First-principles data

When the (11-20) surface of MgYCuP2 (space group P3m1) (4.0 Å film) is calculated with DFT-r2SCAN, the computed smallest valence-to-conduction band gap at the same k-point is 1.516 eV.
We ran HISS on MgZn2O3 (space group C222_1) and found that its computed smallest valence-to-conduction band gap at the same k-point is 4.176 eV. When MgZn2O3 (alloy, P63mc) is measured, the band gap is 3.99 eV (film, optical transmission).